r2SCAN+U+rVV10 predicts that Ti2IBrCl2 (Pmn2_1, #31) has a theoretical band gap of 2.08 eV. HSE06 hybrid DFT gives Ca2MnO3 (Immm) a theoretical band gap of 4.22 eV. r2SCAN+rVV10 predicts that AgTlCsBr6 (C2, #5) has a theoretical band gap of 0.48 eV. HSE06 hybrid DFT gives InRb3Br4 (I4/mmm, #139) a theoretical band gap of 3.31 eV. HSE06 hybrid DFT gives IrNiAs (P4/nmm, #129) a theoretical band gap of 0.00 eV. HSE06 hybrid DFT gives Hf3Ni7As4 (C2/m) a theoretical band gap of 0.00 eV. r2SCAN+rVV10 gives Hg5At2 (C2/m) a theoretical band gap of 0.64 eV. HSE06 hybrid DFT predicts that NaLiO2 (P63/mmc) has a theoretical band gap of 3.71 eV. HSE06 hybrid DFT predicts that C12H18Cd3N12O2S4 (P-1, #2) has a theoretical band gap of 4.66 eV. HSE06 hybrid DFT predicts that TiHfBa2N4 (P4mm, #99) has a theoretical band gap of 1.95 eV. r2SCAN meta-GGA gives CoHf3Y3Te2 (P-62m, #189) a theoretical band gap of 0.00 eV. HSE06 hybrid DFT predicts that AgCeKS3 (Cmcm, #63) has a theoretical band gap of 1.93 eV. HSE06 hybrid DFT gives Co4BiO8 (C2/m, #12) a theoretical band gap of 1.80 eV. r2SCAN meta-GGA predicts that PbTlPdBa (Cmc2_1, #36) has a theoretical band gap of 0.00 eV. r2SCAN meta-GGA gives MoTa12O33 (C2, #5) a theoretical band gap of 2.79 eV. HSE06 hybrid DFT gives V4HgO10 (C2/m, #12) a theoretical band gap of 0.00 eV. HSE06 hybrid DFT predicts that Co2AgRb3Cl8 (P-3m1, #164) has a theoretical band gap of 4.01 eV. r2SCAN meta-GGA predicts that Zn2AuCuMg2Sc2 (P-4m2, #115) has a theoretical band gap of 0.00 eV. r2SCAN meta-GGA predicts that W2P3 (C2/m, #12) has a theoretical band gap of 0.00 eV. HSE06 hybrid DFT predicts that Zn2MgSrGe2 (P-3m1, #164) has a theoretical band gap of 0.00 eV. HSE06 hybrid DFT predicts that K2ZnS2O8 (P2_1/c, #14) has a theoretical band gap of 6.68 eV. r2SCAN meta-GGA gives Ru4Fe2Y3 (P-1, #2) a theoretical band gap of 0.00 eV. HSE06 hybrid DFT gives ZnCaBaP2 (Cmc2_1, #36) a theoretical band gap of 0.63 eV. HSE06 hybrid DFT gives C10H12IN5O3 (P2_1, #4) a theoretical band gap of 4.32 eV. HSE06 hybrid DFT predicts that Pb2CsF5 (I4/mmm, #139) has a theoretical band gap of 4.77 eV. HSE06 hybrid DFT gives half-Heusler CuMgSb a theoretical band gap of 0.00 eV. r2SCAN+rVV10 predicts that IrRb2Br5Cl (I4mm, #107) has a theoretical band gap of 0.00 eV. HSE06 hybrid DFT gives CeCs2Se2Cl2 (I4/mmm, #139) a theoretical band gap of 0.99 eV. HSE06 hybrid DFT predicts that GeI2 (R-3m) has a theoretical band gap of 2.59 eV. Measurements on GeI2 (P-3m1) find a band gap of 2.59 eV (optical measurement). HSE06 hybrid DFT gives Sm2Ce2C2Br2Cl3 (C2/m, #12) (remark: 4f levels left out) a theoretical band gap of 0.00 eV. r2SCAN+rVV10 gives IrSb3S6 (P2_1/m, #11) a theoretical band gap of 0.74 eV. HSE06 hybrid DFT gives Fe2La3Si2N3 (I4/mmm, #139) a theoretical band gap of 0.00 eV.